Simulation summary

formula & symmetry & case & theory & remark & result & expt. \\
\hline
Tc2N & P63/mmc & - & r2SCAN+rVV10 & - & ρ$_{calc}$ 10.50 g/cm³; decomposition energy (negative if stable) -40 meV/atom; cohesive energy (E$_{coh}$) 6.29 eV atom⁻¹; density of states at the Fermi level 0.46 per eV per atom & - \\
monoclinic Cu$_2$SiS$_3$ & Cc, No. 9 & - & r2SCAN's bands fitted to HSE06's (with spin-orbit coupling) & - & E$_g$ of the adopted band structure in HSE06 with spin-orbit interaction 2.51 eV & - \\
orthorhombic InY$_3$O$_6$ & Cmc2$_1$, No. 36 & temperature: 300 & Boltzmann equation in the hybrid HSE06 & - & direction-averaged lattice thermal conductivity κ$_{lat}$ at 300 K from the HSE06 phonon BTE 3.75 W/mK; phonon thermal conductivity κ$_{ph}$ in the direction where it is lowest, from the Boltzmann equation with HSE06 at 300 K 3.15 W/mK; κ$_L$,max/κ$_L$,min at 300 K (HSE06, BTE) 1.55; average phonon broadening relative to mode frequency at 300 K from the BTE with the HSE06 hybrid functional 2.37 %; wave-like tunneling fraction of κ$_L$ at 300 K from the Boltzmann transport equation with HSE06 12.76 % & - \\
tetragonal Sc$_8$CdS$_4$ & I4/m, No. 87 & - & DFT (r2SCAN) & - & enthalpy of formation -1.29 eV atom⁻¹ & - \\
half-Heusler zirconium nickel stannide & F-43m, No. 216 & - & r2SCAN, without spin-orbit coupling, over all directions & - & electron effective mass 0.60 m₀ & ZrNiSn (F-43m): electron mass 2.9 mₑ (a density-of-states mass, with all three valleys, at 17 K, by angle-resolved photoemission, on a single crystal doped with antimony) \\
MgHgZn2Se4 & I-42m & - & r2SCAN+rVV10 & - & largest eigenvalue of κ$_{lat}$ (r2SCAN, phonon BTE, T = 300 K) 2.63 W/mK & - \\
tetragonal GaZn$_2$LiSe$_4$ & I-42m, No. 121 & - & DFT (r2SCAN) & - & volume 22.9 Å³ per atom & - \\
tetragonal Zn$_2$HgMgS$_4$ (001) surface & I-42m, No. 121 & - & r2SCAN+rVV10 & - & specific surface energy 0.82 J m-2 & - \\
tetragonal HgLa$_2$O$_2$ & I4/mmm, No. 139 & - & DFT (r2SCAN) & - & compression modulus 63 GPa & - \\
orthorhombic AgYBaSe$_3$ & Cmcm, No. 63 & - & HSEsol & without LO-TO splitting & highest-frequency Γ mode without LO–TO splitting 199 cm-1 & - \\
Ru2FeSi & Fm-3m & (211) surface & DFT (r2SCAN) & - & work function φ 4.42 eV & - \\
tetragonal Pt$_4$Ir$_5$ (110) surface & I4/mmm, No. 139 & - & DFT (r2SCAN) & - & work function φ 5.65 eV & - \\
hexagonal InCsO$_2$ & P6$_3$/mmc, No. 194 & - & G0W0 from r2SCAN & - & lowest direct r2SCAN+G0W0 bandgap 3.90 eV; difference between the direct and fundamental band gaps (G0W0 from r2SCAN) 0.00 eV & - \\
rhombohedral InGeTe$_3$ & R-3, No. 148 & temperature: 390, grain: 20 & r2SCAN+rVV10 & - & largest eigenvalue of κ$_{lat}$ (r2SCAN, phonon BTE, T = 390 K) 1.75 W/mK; isotope-pure κ$_{ph}$ at T = 390 K, averaged over directions (BTE, r2SCAN) 1.36 W/mK; r2SCAN BTE 4ph share of heat-carrying phonon scattering at T = 390 K 8.1 %; phonon MFP at 50% of cumulative κ$_L$ at 390 K from the Boltzmann transport equation with r2SCAN 26.7 nm; phononic thermal conductivity κ$_{ph}$ parallel to the crystallographic a axis at 390 K from the BTE at the r2SCAN level 1.75 W/mK; component of the lattice thermal conductivity tensor along b at 390 K (DFT-r2SCAN, BTE) 1.75 W/mK & - \\
orthorhombic GaInS$_3$ & Cmc2$_1$, No. 36 & - & r2SCAN+rVV10 & - & magnetization M 0.00 μ_B/atom & - \\
orthorhombic AlIr$_3$Sc$_2$ & Cmmm, No. 65 & - & DFT (r2SCAN) & - & magnetization M 0.00 μ_B/atom & - \\
Y4Al4O11 & P1 & - & DFT (r2SCAN) & - & largest eigenvalue of κ$_{lat}$ (r2SCAN, phonon BTE, T = 300 K) 10.40 W/mK & - \\
cubic SnTl$_3$Zr$_{12}$ & Im-3m, No. 229 & - & DFT (r2SCAN) & - & rigidity modulus 52 GPa; Young's modulus (Y) 134 GPa & - \\
orthorhombic CuKS & Pnma, No. 62 & - & r2SCAN+rVV10 & - & highest AO figure of merit for longitudinal acoustic waves 135.88 10⁻¹⁵ s³/kg; max. Brillouin FOM (n⁷p²/ρv) 1540 10⁻⁹ m² s/kg; mean refractive index change per unit pressure 35.52 10⁻³ per GPa; max. stress optical coefficient (SOC) 78.8 per TPa & - \\
orthorhombic Sn$_2$InNa & P2$_1$2$_1$2$_1$, No. 19 & temperature: 300, bands: hse06, carriers: electrons, doping: 19 & perturbation theory (r2SCAN) & - & ion-clamped dielectric constant passed to AMSET 21.1 & - \\
orthorhombic FeZr$_4$N$_2$ & Cmcm, No. 63 & - & DFT (r2SCAN) & - & rigidity modulus 109 GPa; Young's modulus (Y) 270 GPa & - \\
orthorhombic indium titanate & Pnma, No. 62 & - & G0W0 from r2SCAN, with spin-orbit coupling where it matters, averaged at 300 K, over all directions & - & average electron effective mass (G0W0) 0.299 m₀ & - \\
tetragonal ZnCd$_4$O$_5$ & I-4, No. 82 & - & DFT (r2SCAN) & - & volume 15.3 Å³ per atom & - \\
monoclinic SnTl$_4$S$_4$ & P2$_1$/c, No. 14 & - & hybrid DFT (HSE06) & - & frequency of the highest optical mode at Γ calculated with the HSE06 hybrid functional, neglecting LO–TO splitting 345 cm-1; HSE06 Raman efficiency of the most intense line between 150 and 450 cm⁻¹ 1328.4 10⁻⁹ per cm and steradian; total Raman scattering efficiency in the 150–450 cm⁻¹ range (HSE06, LO modes excluded) 3290.1 10⁻⁹ per cm and steradian; area of the most intense Raman band in the 150–450 cm⁻¹ range as a percentage of the full-spectrum area (HSE06) 14 %; HSE06 phonon frequency ω of the strongest Raman-active mode with 150 < ω < 450 cm⁻¹ 330 cm-1 & - \\